Calculated properties

With PBEsol+DMFT, we obtain for Heusler FeCo2Ga (pressurized to 1.5 GPa) a largest local d moment surviving at long times in the paramagnet of 2.586 μ_B and a maximum equal-time d-shell moment of 2.790 μ_B.

With HSE06+D3(BJ), we obtain for carbon bisulfide (CS2) [Cmce, No. 64] (pressurized to 4 GPa) a calculated lowest direct bandgap of 3.058 eV.

Calculations on KLaZrSnO6 [I-4, No. 82] ((110)-plane biaxial strain: -1%) with r2SCAN meta-GGA yield an elastic strain energy of 3.296 meV atom⁻¹ and an avg. in-plane stress (+ = tension) of -3.665 GPa.

Experiment gives C20H10N2 (P-1) at ambient pressure a volume of 10.24 Å³/atom (100 K, diffraction). Calculations on C20H10N2 [P-1, No. 2] (pressurized to 4.5 GPa) with PET-OMAD-S+D3(BJ) (machine-learned potential) yield a mean atomic volume of 8.0 Å3/atom.

Calculations on lithium gallium lead oxide (LiGaPb2O6) [P-31m, No. 162] with DFT (PBEsol) yield a mean atomic volume of 11.8 Å3/atom.

With HSE06+D3(BJ), we obtain for C5H6O2 [P21/c, No. 14] (pressurized to 1.5 GPa) a calculated Eg of 3.99 eV.

As measured, unstrained GaAs (F-43m) has a volume of 22.59 Å³/atom (diffraction). Calculations on wurtzite gallium monoarsenide ((11-20)-plane biaxial strain: +1.5%) with PET-OMAD-S (machine-learned potential) yield a mean atomic volume of 23.2 Å3/atom.

With PET-OMat-S+D3(BJ) (machine-learned potential), we obtain for SnTeS4 [P1, No. 1] a relative energy E_rel (reference: C2/m ordering) of -2.554 meV atom⁻¹.

With r2SCAN meta-GGA, we obtain for Ti6C3N2 [C2/m] an a of 5.283 Å, a b-axis lattice constant of 9.117 Å, a lattice parameter c of 5.244 Å, a density ρ of 4.903 g/cm^3, an average nearest-neighbor distance of 2.062 Å and a β (conventional cell) of 109.6 °.

With HSE06 hybrid DFT, we obtain for ordered Sn0.125Ge0.125Si0.75 [I-4, No. 82] a calculated Eg of 1.06 eV.

With r2SCAN meta-GGA, we obtain for CuAgSbO3 [Pc, No. 7] (pressurized to 5 GPa) an electron effective mass m* of 1.92 m_e.

Calculations on manganese nickel sulfide (MnNi3S4) [P-43m, No. 215] with DFT (PBEsol) yield a heat of formation of -0.58 eV per atom.